DFT results

Compound; Symmetry; System; Functional; Cell volume per atom [Å3/atom]; measured
SnGe₅; Imm2; -; HSE06; 24.8; -
Ti₂MoCu; P4/mmm; -; HSE03+SOC; 15.2; -
MgVSn; P4/nmm; at 4 gigapascals; LDA; 17.9; -
MgAl₂GeN₄; I4̄; -; AM05; 11.2; -
Au2PdIn; I-4m2; -; SevenNet-0 (machine-learned potential); 18.0; -
MoSi2-type Ti₂Pd; -; -1.5% axial strain in the [100] direction; LDA; 15.0; unstrained Ti2Pd (I4/mmm): volume = 16.00 Å³/atom (diffraction)
monoclinic AlNbO₄; C2/m; -; r2SCAN; 11.7; -
HfNi₂Si₂; I4/mmm; -; r2SCAN; 13.3; -
NbW2Mo; Fm-3m; -; rSCAN; 16.2; -
RhTeS₂; C2/m; -; HISS; 20.7; -
Ga₃AlP₃Sb; Amm2; -; HSE06; 22.4; -
chalcopyrite CuGaSe₂; -; -; PBEsol; 21.5; volume = 21.76 Å³/atom (293 K, diffraction)